compound, symmetry, system, theory, result, experimental value
monoclinic hafnium(IV) oxide, "P21/c, No. 14", -, WC, electron band mass 1.27 m_e, -
rock-salt gallium mononitride, -, -, PBE0, theoretical direct band gap 4.751 eV, "GaN (wurtzite, P63mc): band gap = 3.3 eV"
rhombohedral cesium trichlorogermanate, "R3m, No. 160", +1.5% axial strain along [1-100] at fixed cross-section, GGA-PBE, strain energy 0.177 meV per atom; axial stress under uniaxial loading (tensile positive) 0.226 GPa, -
HfTi3O8, "P-4m2, No. 115", -, GGA-PBE, one-third of the trace of the high-frequency dielectric tensor 5.988; directionally averaged long-wavelength refractive index 2.447; signed birefringence (nε − nω) -0.138, -
CdZn3Se4, "P-43m, No. 215", -, Stillinger-Weber (force field), volume 23.9 Å³/atom, -
ScSbSeTe2, -, "freestanding sheet, -2.4% equibiaxial in-plane strain", HSE, theoretical direct band gap 1.519 eV, -
lithium iridate, "C2/m, No. 12", -, GGA-PBEsol, E_form -1.09 eV atom⁻¹, -
ilmenite (TiFeO3), -, -, GGA-PBEsol, volume 10.1 Å³/atom, volume = 10.53 Å³/atom (diffraction)